Simulation summary

CoHf3Ni2Si3 in P3m1, #156 was studied in WC, where its density of states within about 0.2 eV of the Fermi energy equals 0.574 states/eV per atom. Sr3Zn in P4/mmm, #123 ((001) plane strained biaxially by +3%) was studied in HSE06, where its density of states within about 0.2 eV of the Fermi energy equals 0.646 states/eV per atom and its average band velocity magnitude at E_F equals 5.240 10⁵ m/s. YCuC in P42/mmc was studied in PET-OMat-S (machine-learned potential), where its bulk modulus B_0 equals 118 GPa. ZrTaSe4 in P-3m1 was studied in HSE06+D3(BJ) (remark: doubtful: it includes the strain energy of another functional's geometry), where its E_form equals -1.2 eV atom⁻¹. Within LDA, CuNiPdSb in Pmmm, #47 is found to have a computed E_g of 0.0 eV. Within GLLB-SC, C6H2F4O2 in P21/c is found to have a computed E_g (direct) of 5.210 eV. C14H24N2NiO15P4 in C2/c (at 2 GPa) was studied in PBEsol+DMFT, where its maximum long-time d-shell magnetic moment in the paramagnetic phase equals 1.847 μB and its highest instantaneous on-site magnetic moment of the d electrons equals 1.891 μB. Within evGW0@r2SCAN, RbKP6 in I422 is found to have a computed E_g (direct) of 2.318 eV. Au2CaSn2Sr in P-3m1, #164 was studied in r2SCAN, where its a-axis lattice constant equals 4.810 Å, its lattice constant c equals 7.656 Å, its ρ_calc equals 8.218 g cm⁻³ and its mean distance to the closest neighbouring atom equals 2.970 Å. K4ThO4 in C2/m was studied in HSE06, where its E_form equals -2.1 eV atom⁻¹. When ZrSi2 (Cmcm) is measured, a = 3.698, b = 14.761, c = 3.665 Å (X-ray powder diffraction, on the paper's own axes) and the density is 4.88 g/cm³ (orthorhombic, theoretical density). zirconium disilicide in Cmcm, #63 was studied in r2SCAN, where its a-axis lattice constant equals 3.688 Å, its lattice constant b equals 14.87 Å, its lattice constant c equals 3.665 Å, its ρ_calc equals 4.870 g cm⁻³, its mean distance to the closest neighbouring atom equals 2.571 Å and its shortest center-to-vertex distance in the Zr coordination polyhedron equals 2.723 Å. Within LDA, CoCu4Ru3 in P4mm, #99 is found to have a computed E_g of 0.0 eV. Pt2S2Se4Sn in P3m1, #156 (-2.4% uniaxial deformation along [1-100]) was studied in r2SCAN+D3(BJ), where its computed E_g equals 0.0 eV. Within SevenNet-0 (machine-learned potential), BiSbTi2Zr2 in I4mm, #107 is found to have a volume per atom of 21 Å³ per atom. Within optB88-vdW, Bi2LaLi2Na in P-3m1, #164 (remark: doubtful: the gap is so narrow that the bands may be inverted) is found to have an average electron effective mass of 0.37 m0. Within PBEsol, MgNi4Zn3 in P4/mmm, #123 is found to have a bulk modulus B_0 of 149 GPa.